DFT results

## NaSmP2S6 [P21/c, no. 14]
vdW-DF-cx results
remark: 4f levels left out
theoretical band gap: 2.72 eV

## RuB2-type osmium diboride
r2SCAN+D4 results
B0: 330 GPa
experiment: bulk modulus = 365 GPa (X-ray diffraction under pressure)

## C15 ZrCr2 [Fd-3m]
RPBE results
elastic modulus C33: 239 GPa
elastic modulus C44: 59.2 GPa
elastic modulus C66: 59.2 GPa

## inverse spinel iron orthotitanate [Imma, no. 74]
LDA results
magnetic moment: 0.08 Bohr magnetons per atom
experiment: Fe2TiO4 (ulvöspinel, Fd-3m): saturation moment per atom = 0.029 μB (in a saturating field, approximate; weak net moment of a nominal antiferromagnet)